Formula & Symmetry & Theory & Computed energy gap [eV] & experiment \\
\hline
Na6PdF8 & Fm-3m & HSE06 & 4.0 & - \\
chalcopyrite magnesium germanium phosphide & - & r2SCANh & 2.2 & MgGeP2 (sphalerite, F-43m): band gap 2.0 eV \\
β-Ca3Al2N4 & - & HSE06 & 3.8 & - \\
CaPdIn4 & Cmcm & r2SCAN & 0.0 & - \\
K6CdTe4 & P63mc, No. 186 & HSE06 & 2.4 & band gap 2.51 eV (powder, optical) \\
monoclinic Gd2MoO6 & - & r2SCAN & 2.4 & band gap 3.28 eV (powder, absorption edge from reflection spectrum) \\
CsSnS3 & P-1, No. 2 & HSE06 & 2.9 & band gap 2.44 eV (triclinic) \\
Ga3AlSe4 & P63mc, No. 186 & r2SCAN+rVV10 & 1.4 & - \\
L12 ZrAl3 & Pm-3m & r2SCAN & 0.0 & ZrAl3 (tetragonal, I4/mmm): band gap 0 eV (a metal, no gap) \\
K3Cu3P2 & R-3m, No. 166 & HSE06 & 2.1 & - \\
AgZnGaPo3 & Cm, No. 8 & HSE06 & 0.0 & - \\
MgInCrS4 & Imma, No. 74 & r2SCAN & 1.7 & - \\
BaYCuSe3 & Cmcm & an optimally tuned hybrid with spin-orbit coupling & 2.2 & - \\
Cd2SbAs2I & C2/c & HSE06 & 1.7 & - \\
zircon scandium vanadate & - & DD-r2SCANH & 4.9 & optical gap 3.49 eV (77 K, lowest band of the luminescence excitation spectrum) \\
pyrochlore yttrium dititanate & - & HSE06 & 4.5 & - \\